{"formula": "tetragonal Be2CdPbSe4", "sg": "I-4", "xc": "GGA-PBEsol", "wavenumber of the lowest-lying optical phonon at the Brillouin zone centre (negative if imaginary) [1/cm]": 43.12, "direction-averaged optical dielectric constant": 8.616, "mean long-wavelength refractive index": 2.935}
{"formula": "hexagonal BaPtGa", "sg": "P-6m2", "xc": "r²SCAN", "phonon-limited basal-plane resistivity at 300 K [μΩ cm]": 35.51, "ρph(300 K) along c [μΩ cm]": 73.78, "EPC constant λ": 0.641, "electron mean free path λ (300 K) [nm]": 3.966}
{"formula": "Ta2VMo2", "sg": "R-3m", "xc": "optB88-vdW", "atomic volume [Å3/atom]": 16.2}
{"formula": "Zr2SnAsTe2", "sg": "P-4m2", "xc": "HSE06+D3(BJ)", "remark": "without LO-TO splitting", "ω_max(Γ) [1/cm]": 244}
{"formula": "orthorhombic BaCaCu4In2", "sg": "Pmm2", "xc": "HSE", "DOS within ~0.4 eV of EF [states/eV per atom]": 0.417}
{"formula": "tetragonal InBi (indium bismuthide)", "sg": "P4/nmm", "experiment": "volume 29.88 Å³/atom (diffraction)", "xc": "GGA-PBEsol", "atomic volume [Å3/atom]": 29.2}
{"formula": "tetragonal AgSc2AsSe2", "sg": "I-4m2", "case": "under uniaxial strain of +3% in the [100] direction, other dimensions fixed", "xc": "r²SCAN", "mean distance to the closest neighbouring atom [Å]": 2.623, "shortest center-to-vertex distance in the As coordination polyhedron [Å]": 2.657, "longest As bond length in the first coordination shell [Å]": 2.667}
{"formula": "cubic Fr2AgGaF6", "sg": "Fm-3m", "case": "biaxial ε∥ = +1.5%, (111) plane", "xc": "HSE", "wavenumber of the lowest-lying optical phonon at the Brillouin zone centre (negative if imaginary) [1/cm]": 53.80}
{"formula": "monoclinic Ag2ZnSiS2TeSe", "sg": "Cm", "xc": "HSE", "atomic volume [Å3/atom]": 24.0}
{"formula": "rhombohedral LuScB2O6", "sg": "R-3", "case": "uniaxially strained by +0.5% along [0001]", "xc": "GGA-PBEsol", "remark": "without LO-TO splitting", "ω_max(Γ) [1/cm]": 1228}
{"formula": "triclinic Zr2TaNb5S12", "sg": "P1", "xc": "HSE", "mass density [g/cm³]": 4.745, "mean distance to the closest neighbouring atom [Å]": 2.432, "unit-cell edge length a [Å]": 7.816, "b lattice parameter [Å]": 7.818, "c [Å]": 7.822, "mean radius of the first coordination shell around the sulfur site [Å]": 2.524}
{"formula": "monoclinic Hf2Sn2Se5S3", "sg": "Cm", "xc": "LDA", "remark": "doubtful: it includes the strain energy of another functional's geometry", "enthalpy of formation [eV per atom]": -0.93}
{"formula": "orthorhombic Ba3La", "sg": "Cmmm", "case": "in the unit cell of Ba3Sr", "xc": "LDA", "DOS within ~0.2 eV of EF [states/eV per atom]": 1.542, "mean Fermi speed [10⁵ m/s]": 2.221}
{"formula": "cubic ZrRuFePb", "sg": "F-43m", "case": "in the unit cell of ZrRuFeSn", "xc": "r2SCAN+rVV10", "total magnetic moment per atom [μB/atom]": 0.00}
{"formula": "rhombohedral V2CGe", "sg": "R3m", "xc": "GGA-PBEsol", "unscreened plasma frequency along c [eV]": 3.458, "orientationally averaged ρλ figure of merit [10⁻¹⁶ Ω m²]": 10.86, "ρλ figure of merit for basal-plane transport [10⁻¹⁶ Ω m²]": 9.790, "out-of-plane (c-axis) ρλ product [10⁻¹⁶ Ω m²]": 13.88, "relative energy E_rel (reference: P63/mmc structure) [meV per atom]": 27.18, "Poisson's ratio from the Hill-averaged bulk and shear moduli": 0.259}
{"formula": "YLuV2O8", "sg": "I-4", "xc": "PET-OMat-S (machine-learned potential)", "VRH shear modulus G [GPa]": 56.91, "isotropic Young's modulus in the Voigt–Reuss–Hill (VRH) scheme [GPa]": 150.9, "elastic constant C11 [GPa]": 247.2, "elastic constant C12 [GPa]": 116.2, "elastic constant C13 [GPa]": 95.34, "elastic constant C33 [GPa]": 202.3}
{"formula": "orthorhombic In3AlAs2Sb2", "sg": "Pmm2", "case": "under uniaxial strain of +3% in the [010] direction, other dimensions fixed", "xc": "GGA-PBEsol", "theoretical bandgap [eV]": 0.00}
{"formula": "tetragonal Rb2TiBrCl5", "sg": "I4mm", "xc": "LDA", "remark": "doubtful", "me* [m_0]": 2.17}
{"formula": "trigonal Ga8AsN7", "sg": "P3m1", "xc": "HSE", "remark": "doubtful: it includes the strain energy of another functional's geometry", "alloy formation enthalpy from the P63mc parent compounds GaN and GaAs [meV per atom]": 174.8}
{"formula": "rhombohedral Co2NiCu3Sn6", "sg": "R-3", "case": "under 4 GPa pressure", "xc": "N12", "DOS within ~0.4 eV of EF [states/eV per atom]": 0.526}
{"formula": "B2 TiIr", "xc": "r2SCAN+rVV10", "enthalpy of formation [eV per atom]": -0.83}
{"formula": "tetragonal MgCdHg2Se4", "sg": "I-42m", "xc": "MS-B86bl", "me* [m_0]": 0.06}
{"formula": "monoclinic Mg2Cd2TeS3", "sg": "Cm", "xc": "GGA-PBEsol", "remark": "doubtful", "direction-averaged optical dielectric constant": 5.711, "mean long-wavelength refractive index": 2.390}
{"formula": "c-boron nitride", "case": "uniaxially strained by +2% along [001]", "experiment": "unstrained BN (zincblende, F-43m): band gap 6.2 eV (298 K)", "xc": "ωB97X", "theoretical bandgap [eV]": 10.96}
{"formula": "MoPt2-type VNi2", "case": "uniaxially strained by +2% along [001]", "xc": "GGA-PBEsol", "wavenumber of the lowest-lying optical phonon at the Brillouin zone centre (negative if imaginary) [1/cm]": 195.5}
{"formula": "SrZrPt2Zn2", "sg": "P-3m1", "xc": "GGA-PBEsol", "DOS within ~0.2 eV of EF [states/eV per atom]": 0.682, "ħω_p (directional average) [eV]": 4.580, "unscreened plasma energy in the basal plane [eV]": 5.308, "unscreened plasma frequency along c [eV]": 2.566, "orientationally averaged ρλ figure of merit [10⁻¹⁶ Ω m²]": 12.35, "ρλ figure of merit for basal-plane transport [10⁻¹⁶ Ω m²]": 9.611}
{"formula": "rhombohedral KLi2Cu3P2", "sg": "R-3m", "xc": "GGA-PBEsol", "wavenumber of the lowest-lying optical phonon at the Brillouin zone centre (negative if imaginary) [1/cm]": 82.12}
{"formula": "Zn4S3Te", "sg": "R3m", "xc": "LDA", "theoretical minimum direct band gap [eV]": 0.173}
{"formula": "anti-Ruddlesden-Popper Ca4Sb2O", "sg": "I4/mmm", "xc": "HSEsol", "theoretical bandgap [eV]": 1.54}
{"formula": "rhombohedral In3Ga2As5", "sg": "R3m", "experiment": "In0.6Ga0.4As (alloy, F-43m): highest zone-centre phonon 255 cm⁻¹ (far-infrared reflectivity)", "xc": "r²SCAN", "remark": "without LO-TO splitting", "ω_max(Γ) [1/cm]": 263}
{"formula": "Sr2MgSb2", "sg": "Cmc21", "xc": "GGA-PBEsol", "wavenumber of the lowest-lying optical phonon at the Brillouin zone centre (negative if imaginary) [1/cm]": 58.74}
{"formula": "tetragonal BaSr2MgO", "sg": "P4/mmm", "xc": "vdW-DF", "compression modulus [GPa]": 34}